## TiZrP2Cl2, atomically thin sheet
DFT (PBE) results
a-axis lattice constant: 3.595 Å
lattice constant b: 5.056 Å
mean nearest-neighbour distance: 2.516 Å
thickness d from the bottommost to the topmost atom: 5.415 Å
d_min(Ti–first shell): 2.479 Å
maximum distance from Ti to its first-shell neighbors: 2.528 Å

## AlB2N3 (Cm, no. 8)
GW (G0W0 from PBE) results
theoretical band-gap energy: 4.57 eV

## ZnHgTe2 (R3m, no. 160), cell parameters taken from CdZnTe2
PET-MAD-S 1.6 (machine-learned potential) results
remark: without LO-TO splitting
maximum zone-center phonon frequency (no LO-TO splitting): 174 cm-1

## Na5In3O4 (Pm, no. 6)
DFT (PBEsol) results
theoretical band-gap energy: 0.28 eV

## Zn5Er (P6/mmm, no. 191), ε_[0001] = -1%, uniaxial
DFT (PBE) results
remark: doubtful: the cells may be in different spin or electronic states, so their differences needn't come from the stated change
atomic volume: 17.3 A^3/atom
experimental value: unstrained Zn5Er (P6/mmm): volume 17.54 Å³/atom (diffraction)

## Ge3Si (P-4m2, no. 115), -2% equibiaxial strain in (100)
PET-MAD-S 1.6 (machine-learned potential) results
total energy per atom referenced to zero strain: 8.454 meV per atom
average of the two in-plane principal stresses (tension taken as positive): -3.112 GPa

## SnSi5 (P3m1, no. 156), +2.4% equibiaxial strain in (0001)
TPSS results
total energy per atom referenced to zero strain: 13.98 meV per atom
average of the two in-plane principal stresses (tension taken as positive): 4.024 GPa

## NiCoRuSi6 (I4mm, no. 107)
SCAN results
electronic density of states near the Fermi level (within about 0.2 eV): 0.302 states/eV per atom

## Sc2O3 (C2/m), on the lattice of In2O3
HSE06 hybrid DFT results
theoretical band-gap energy: 5.58 eV
experimental value: unstrained Sc2O3 (Ia-3): band gap 6.0 eV (approximate)

## AgNa2I3 (P-3m1, no. 164), +1.6% equibiaxial strain in (0001)
SevenNet-0 (machine-learned potential) results
atomic volume: 33.3 A^3/atom

## Ta2SiGe (Pmmm, no. 47), at 3 gigapascals
DFT (PBE) results
maximum distance from Ge to its first-shell neighbors: 2.614 Å
relative volume variation: -1.702 %

## In2AgNaS4 (C2/m, no. 12)
PW91 results
me*: 0.16 m_0

## hexagonal BN
HSE06 hybrid DFT results
theoretical minimum direct band gap: 4.830 eV
experimental value: BN (hexagonal (layered), P63/mmc): smallest direct gap 6.42 eV (film, 300 K, photocurrent excitation spectroscopy)

## Ti2AuLaO6 (P4/mmm, no. 123)
r²SCAN+D3(BJ) results
theoretical minimum direct band gap: 2.236 eV

## Hf4CAs4 (I4/mmm)
DFT (PBEsol) results
mass density: 7.500 g/cc
mean nearest-neighbour distance: 2.485 Å
a-axis lattice constant: 4.586 Å
unit-cell edge length c: 21.60 Å
average distance from the As site to its first coordination shell: 2.743 Å

## MoWS4 (R3m, no. 160), ε_[1-100] = +3%, uniaxial
GFN1-xTB (tight binding) results
me*: 0.82 m_0

## HgCd2SSe2 (I-4m2, no. 119)
Stillinger-Weber (force field) results
atomic volume: 26.9 A^3/atom

## Ga4NiPdLa2 (Amm2, no. 38), ε_[010] = -0.5%, uniaxial
DFT (PBEsol) results
atomic volume: 19.9 A^3/atom

## ScAlO3 (R3)
DFT (PBE) results
remark: doubtful
me*: 2.34 m_0

## SnCoCu2Se4 (C2, no. 5), +3% equibiaxial strain in (001)
DFT (PBE) results
total magnetic moment per atom: 0.00 μB/atom

## PdO2 (P42/mnm, no. 136), at 4 gigapascals
r2SCAN meta-GGA results
electronic density of states near the Fermi level (within about 0.2 eV): 0.676 states/eV per atom

## Ca2BiTaO6 (Pmm2)
revPBE results
lowest zone-center optical phonon frequency (negative if imaginary): -138.8 cm-1

## Sn4S5Se3 (Cm), at 4 GPa
HSE06 hybrid DFT results
theoretical band-gap energy: 0.98 eV
experimental value: SnS1.25Se0.75 (alloy, P-3m1) at ambient pressure: optical gap 1.71 eV (300 K, piezoreflectance)

## Mg3CdS3Te (P3m1, no. 156), +2% equibiaxial strain in (0001)
PET-MAD-S 1.6+D3(BJ) (machine-learned potential) results
atomic volume: 25.9 A^3/atom